Simulation summary

Ag₃Pd₄ (C2/m) by PET-OMAD-S (machine-learned potential) → volume 15.4 Å³/atom
Cd₂HgS₃ (P1), Cu_Hg defect, sublattice concentration 1/6 by DFT (PBEsol) → calculated maximum bandgap in the neighbourhood of the Fermi energy 0.374 eV, calculated energy separation between the highest filled and lowest empty states 0.000 eV
CdSnO3 (Pnma), (001) surface, 11.0 Å film by DFT (r2SCAN) → calculated lowest direct bandgap 1.357 eV; vs experiment: bulk CdSnO3 (Pnma): band gap 3.0 eV (powder)
BiGa₈Se₇ (C2/m), closely spaced dopants by HSE06+D3(BJ) → calculated energy separation between the highest filled and lowest empty states 0.534 eV
NbPd₂Si₂W (P2₁/m) by DFT (r2SCAN) → ΔE_f -0.46 eV per atom
AuCu₂Pd₂ (Cmcm) by SevenNet-0 (machine-learned potential) → G_H 25.92 GPa, Young's modulus E in the Hill approximation 73.52 GPa, highest zone-center phonon frequency of the computed cell 190.3 cm⁻¹, Poisson's ratio (Hill) 0.418, polycrystalline longitudinal sound velocity 3.887 km s⁻¹, polycrystalline shear wave velocity 1.458 km s⁻¹
BaIr4In6 (I-42m), (100) surface, 10.5 Å film by optB88-vdW (remark: doubtful: it includes the strain energy of another functional's geometry) → surface energy γ 1.44 J m⁻²
Cu₃NiTi₁₂ (I4/mmm) by SG4 (remark: doubtful: it includes the strain energy of another functional's geometry) → ΔE_mix vs. P4/mmm Ti₃Cu and P4/mmm Ti₃Ni 5.400 meV/atom
NaO₂Tl (P6₃/mmc), neutral Vac_O defect, 32 atoms per supercell, pure elements as reference by DFT-LDA (remark: doubtful: it includes the strain energy of another functional's geometry) → defect formation energy 2.64 eV
Cd2Si2PAs3 (C2), S substituting for P, 1 in 4 by hybrid DFT (HSE06) (remark: doubtful: it includes the strain energy of another functional's geometry) → substitution energy 0.81 eV
Ba3FeTa2O9 (P-3m1) by DFT (r2SCAN) → maximum atom-resolved spin moment 3.678 Bohr magnetons
CrV₃W(001) surface (C2/m), thickness t = 5.8 Å by hybrid DFT (HSE06) → calculated E_g 0.00 eV
CoMnSnTi (F4̄3m) by hybrid DFT (HSE06) → cell parameter a 6.000 Å, density 8.623 g/cc, nearest-neighbor distance averaged over all atoms 2.598 Å, mean nearest-neighbour (NN) distance of tin for a coordination number of 8 2.598 Å
Li2PbGeCl6 (R3), neutral Ge-on-Li antisite (site 2 of 2), 40-atom cell by DD-r²SCANH → calculated maximum bandgap in the neighbourhood of the Fermi energy 3.814 eV, calculated energy separation between the highest filled and lowest empty states 1.220 eV, net spin magnetisation per cell 1 Bohr magnetons, maximum atom-resolved spin moment 0.114 Bohr magnetons
Na₂O₃U(010) surface (C2/m), thickness t = 15.3 Å by DFT (r2SCAN) (remark: doubtful) → calculated E_g 0.00 eV
GaP (P42/mnm), (001) surface, 3.8 Å film by hybrid DFT (HSE06) → ionization energy 6.37 eV; vs experiment: GaP (F-43m): ionisation energy 6.01 eV
B₂Fe₂NbTa (Amm2) by PBEsol+DMFT → largest persistent d-electron local moment in the paramagnet 1.788 Bohr magnetons, maximum instantaneous local moment of a d shell 2.325 Bohr magnetons
Ag₂Au₃Sn₂(110) surface (C2/m), thickness t = 7.6 Å by TASK (remark: doubtful: the cells may differ in a second way, such as a distortion that only some of them made, so their differences needn't come from the stated change) → average DOS within approximately ±0.2 eV of the Fermi level 0.269 states/eV per atom
AlBGaN₃ (Cc), neutral Vac_Al defect, 36 atoms per supercell, pure elements as reference by optPBE-vdW (remark: doubtful: it includes the strain energy of another functional's geometry) → defect formation energy 8.07 eV
Al₃In₄P₇ (R3m), neutral Vac_In defect (site 4 of 4), 42 atoms per supercell, pure elements as reference by SevenNet-l3i5 (machine-learned potential) → defect formation energy 3.15 eV
AlBAs2 (P1) by r²SCAN+D4 → calculated maximum bandgap in the neighbourhood of the Fermi energy 0.943 eV, calculated energy separation between the highest filled and lowest empty states 0.943 eV
ScV2B6 (P6/mmm) by r²SCAN+rVV10 → average DOS within approximately ±0.4 eV of the Fermi level 0.305 states/eV per atom
wurtz-stannite Ag₂CdS₄Sn, Pb_Ag defect, sublattice concentration 1/8 by hybrid DFT (HSE06) → substitution energy 1.07 eV
Sr2ZrTiO6 (I4/m), neutral Sr vacancy, 30-atom cell by DFT (PBEsol) (remark: doubtful: the moment doesn't fit the electron count, so bands are partly filled on this k-mesh) → calculated maximum bandgap in the neighbourhood of the Fermi energy 2.608 eV, calculated energy separation between the highest filled and lowest empty states 0.000 eV